With Hartree-Fock+SOC, we obtain for In4Al2As3Sb3 in P3m1, No. 156 a theoretical band gap of 4.81 eV.

Calculations on PbHgSeTe in P-6m2, No. 187 (using the SnHgSeTe cell parameters) with LDA yield a theoretical band gap of 0.00 eV.

With HSE, we obtain for InGa4N5 in I-4, No. 82 a theoretical band gap of 2.35 eV. As measured, InGa4N5 (alloy, P63mc) has a band gap of 2.66 eV (film, 45 nm, band-edge photoluminescence peak).

Calculations on germanium disulphide (GeS2) in Fdd2, No. 43 (uniaxial strain ∥ [010]: +1.6%, transverse dimensions constant) with PBEsol+D3 yield a theoretical band gap of 2.37 eV. Experimentally, unstrained GeS2 (amorphous) has an optical gap of 3.2 eV (298 K, approximate).